First-principles data

| compound | symmetry | theory | mean atomic volume [A^3/atom] | measured |
|---|---|---|---|---|
| Mg2BaF6 | No. 225 | HSE | 14 | - |
| Cd2BaAs2 | No. 194 | r2SCAN+rVV10 | 27 | - |
| TaTiInN4 | No. 46 | r²SCAN | 12 | - |
| PbPtMg | No. 216 | r²SCAN | 22 | - |
| BeLiN | No. 129 | r²SCAN | 7 | BeLiN (P21/c): volume = 8.58 Å³/atom (diffraction) |
| Al2YC2 | No. 194 | r²SCAN | 13 | - |
| SnLa3 | No. 221 | r2SCAN+rVV10 | 31 | volume = 33.65 Å³/atom (diffraction) |
| OsCaO3 | No. 63 | r²SCAN | 11 | - |
| RhBi2HoO6 | No. 146 | r²SCAN | 14 | - |
| NbTaBaO6 | No. 99 | r²SCAN | 14 | - |
| clinopyroxene magnesium metagermanate | No. 15 | r2SCAN+rVV10 | 11 | volume = 10.88 Å³/atom (293 K, diffraction) |
| Ir3Th | No. 221 | r²SCAN | 18 | - |
| SrTeO3 | Ama2 | r²SCAN | 17 | SrTeO3 (C2): volume = 17.89 Å³/atom (295 K, diffraction) |
| Sr3SbI3 | No. 221 | r2SCAN+rVV10 | 42 | - |
| Sn2CuSr | No. 63 | r²SCAN | 25 | volume = 25.24 Å³/atom (diffraction) |
| TaTi2C3 | No. 194 | r²SCAN | 10 | - |
| LiCoAs | P-62m | r²SCAN | 13 | - |
| Tl3Tm | No. 123 | r²SCAN | 28 | Tl3Tm (Pm-3m): volume = 25.22 Å³/atom (diffraction) |
| strontium zinc tantalate (Sr3ZnTa2O9) | No. 123 | r²SCAN | 13 | - |
| TiBF | Cmcm | r2SCAN+rVV10 | 11 | - |
| silver chloride (AgCl) | No. 216 | r2SCAN+rVV10 | 26 | AgCl (Fm-3m): volume = 21.33 Å³/atom (diffraction) |
| ThBe2B2O7 | No. 62 | r²SCAN | 8 | - |
| TaTiScO6 | No. 12 | r²SCAN | 11 | - |
| rubidium dibromoiodide (RbIBr2) | No. 11 | r2SCAN+rVV10 | 38 | - |
| Pd5Mg3Lu2 | No. 166 | r²SCAN | 18 | - |
| CsGeBr3 | Pmc21 | r2SCAN+rVV10 | 35 | - |
| scheelite erbium orthovanadate | - | r²SCAN | 11 | ErVO4 (I41/amd): volume = 13.17 Å³/atom (diffraction) |
| PdP | No. 194 | r²SCAN | 16 | - |
| ZnMg3 | No. 139 | r²SCAN | 20 | - |
| AuAgCl2 | No. 49 | vdW-DF-cx | 24 | - |
| Bi2Ni2MgTh | No. 115 | r2SCAN+rVV10 | 23 | - |
| InAlSiS4 | I222 | r2SCAN+rVV10 | 25 | - |